First-principles data

Experiment gives Zr2La2O7 (Fd-3m) a formation enthalpy of -4102 kJ/mol (powder, 298 K, high-temperature oxide melt drop solution calorimetry). Zr2La2O7 in #36 was studied in DFT (r2SCAN), where its formation enthalpy equals -3.74 eV/atom.

Within DFT (r2SCAN), Nb2TiC3 in #12 is found to have a formation enthalpy of -0.78 eV/atom.

Measurements on Al2Fe (P-1) find a formation enthalpy of -18.9 kcal/mol (298 K). MoSi2-type Al2Fe in #139 (no spin) was studied in DFT (r2SCAN), where its formation enthalpy equals -0.25 eV/atom.

Within DFT (r2SCAN), LiRb2PS4 in #70 is found to have a formation enthalpy of -1.19 eV/atom.